Simulation summary

With DFT-r2SCAN, we obtain for Y3Ru (Pnma) an average volume per atom of 26.9 A^3/atom.

Calculations on Pd₁₇Ba₂ (R3̄m) with DFT-r2SCAN yield an average volume per atom of 17.6 A^3/atom.

As measured, Cu2Sc2O5 (Pna21) has a volume of 11.26 Å³/atom (diffraction). With r²SCAN+U, we obtain for Cu2Sc2O5 (Pna21) an average volume per atom of 11.2 A^3/atom.

Calculations on Ru₃V₂Si (P3̄m1) with DFT-r2SCAN yield an average volume per atom of 13.0 A^3/atom.

Measurements on UAu2 (P6/mmm) find a volume of 20.31 Å³/atom (diffraction). Calculations on UAu2 (P6/mmm) with DFT-r2SCAN yield an average volume per atom of 20.9 A^3/atom.

Calculations on Zr3Zn3N (Fd-3m) with r²SCAN+rVV10 yield an average volume per atom of 15.6 A^3/atom.

Calculations on AlAgMg₂ (Fm3̄m) with DFT-r2SCAN yield an average volume per atom of 18.6 A^3/atom.

With DFT-HSE06, we obtain for SnZnSbP (Cc) an average volume per atom of 26.8 A^3/atom.